Computed values

At the rev-vdW-DF2 level, orthorhombic ordered GeS0.25Se0.75 [Pmc2_1, No. 26] (-1% uniaxial strain along [100]) shows a directional harmonic mean hole mass ⟨1/mh*⟩⁻¹ of 0.381 m₀, an E_strain of 0.345 meV atom⁻¹ and a uniaxial stress σ (positive in tension) of -0.515 GPa.

At the PET-OMat-S (machine-learned potential) level, monoclinic La2ScFeO6 [Pm, No. 6] (remark: without LO-TO splitting) shows a highest Γ-point phonon frequency of 593 cm^-1.

According to MACE-MPA-0+D3(BJ) (machine-learned potential), a two-dimensional crystal of molybdenum diselenide (+1% biaxial strain in its plane) (remark: without LO-TO splitting) has a highest Γ-point phonon frequency of 336 cm^-1.

At the r2SCAN meta-GGA level, InCuO [P4222] shows an average volume per atom of 17.7 Å³/atom.

At the GLLB-SC level, tetragonal InPS4 [I-4, No. 82] (+3% uniaxial strain along [100], other dimensions held) (remark: doubtful) shows a directional harmonic mean hole mass ⟨1/mh*⟩⁻¹ of 1.090 m₀.

According to DFT (PBE), rhombohedral LiPtF6 [R-3, No. 148] (-1% uniaxial strain along [0001]) has a lattice parameter a of 5.200 Å, a length of lattice vector c of 13.54 Å, a ρ_calc of 4.965 g/cc, an average nearest-neighbor distance of 1.938 Å, a shortest Li nearest-neighbour distance of 2.041 Å and a maximum distance from Li to its first-shell neighbors of 2.041 Å. In the lab, unstrained LiPtF6 (R-3) shows a = 4.975 Å (single crystal, 100 K, single-crystal X-ray diffraction).

According to Stillinger-Weber (force field), HgZn3Se2Te2 [P3m1] has an elastic modulus C44 of 19.65 GPa, an isotropic Poisson ratio (VRH) of 0.337, a polycrystalline longitudinal sound velocity of 3.846 km/s, a vt (polycrystal) of 1.905 km/s and an elastic-constant Debye temperature TD of 213.5 K.

At the r2SCAN meta-GGA level, rhombohedral RuCo [R-3m, No. 166] shows an average volume per atom of 12.5 Å³/atom.

According to DFT (PBE), rhombohedral ordered ZnSn0.5Ge0.5O3 [R3, No. 146] (remark: doubtful) has a mean clamped-ion dielectric constant of 5.024 and a zero-frequency electronic refractive index (directional average) of 2.241.

According to DFT (PBE), 8H-ZnS [P63mc] (+0.75% uniaxial strain along [0001]) has an E_strain of 0.325 meV atom⁻¹ and a uniaxial stress σ (positive in tension) of 0.860 GPa.

At the DFT (PBEsol) level, monoclinic ordered Hf0.5Zr0.5WSi2 [Pm, No. 6] shows a calculated band gap of 0.00 eV.

At the r2SCAN meta-GGA level, δ-AuSn [P63/mmc] shows an average volume per atom of 23.0 Å³/atom. As measured, AuSn (P63/mmc) has a volume of 22.35 Å³/atom (diffraction).

According to r2SCAN+rVV10, rhombohedral PbSb2Te4 [R-3m, No. 166] (+3% biaxial strain in the (0001) plane) has a lattice parameter a of 4.499 Å, a length of lattice vector c of 40.91 Å, a ρ_calc of 6.678 g/cc, an average nearest-neighbor distance of 3.122 Å, a shortest Sb nearest-neighbour distance of 3.045 Å and a maximum distance from Sb to its first-shell neighbors of 3.218 Å. Measurements on unstrained PbSb2Te4 (R-3m) find a = 4.35, c = 41.712 Å (X-ray diffraction).

According to DFT (PBE), monoclinic ordered Mo0.375W0.625N [C2/m, No. 12] (-2.4% uniaxial strain along [001]) has a mean density of states in a window of roughly ±0.4 eV centred on EF of 0.409 states/eV per atom, an E_strain of 12.33 meV atom⁻¹ and a uniaxial stress σ (positive in tension) of -15.85 GPa.

At the r2SCAN+rVV10 level, HfMo2N3 [P63/mmc] shows a calculated band gap of 0.00 eV.

At the PET-MAD-S 1.6 (machine-learned potential) level, rhombohedral ordered In0.4Ga0.2Al0.4As [R3m, No. 160] shows a K0 of 62 GPa.

At the HSE06@PBE level, 2H-SnS2 [P-3m1] shows a calculated band gap of 2.02 eV. When SnS2 (P-3m1) is measured, the band gap is 2.3 eV (hexagonal).

According to PBE+D3(BJ), orthorhombic silicon diselenide [Ibam, No. 72] (on the lattice of SiS2) has a shear modulus (VRH average) of 10.65 GPa and a Hill Young's modulus EH of 28.46 GPa.

According to PET-OMAD-S (machine-learned potential), rhombohedral TiNbCN [R3m, No. 160] has a formation enthalpy of -1.25 eV atom⁻¹.

According to MACE-MPA-0 (machine-learned potential), tetragonal lutetium nickel borocarbide [I4/mmm, No. 139] (+0.75% uniaxial strain along [110]) has an E_strain of 0.521 meV atom⁻¹ and a uniaxial stress σ (positive in tension) of 2.091 GPa.

According to PBE+D3(BJ), SnSSe [C2/m] (remark: doubtful) has an electron band mass of 0.33 m₀.

According to r2SCAN meta-GGA, L12 trinickel silicide (remark: doubtful) has a mean density of states in a window of roughly ±0.2 eV centred on EF of 0.484 states/eV per atom.

According to SevenNet-l3i5 (machine-learned potential), tetragonal MnCoPd3Ni3 [P-4m2, No. 115] (-1% uniaxial strain along [001]) has an average volume per atom of 12.9 Å³/atom.

At the MACE-MPA-0 (machine-learned potential) level, Zn2SSe [P-4m2] shows a shear modulus (VRH average) of 28.44 GPa, a Hill Young's modulus EH of 74.06 GPa, an elastic modulus C11 of 109.6 GPa, an elastic modulus C12 of 27.64 GPa, an elastic modulus C13 of 51.20 GPa and an elastic modulus C33 of 82.41 GPa.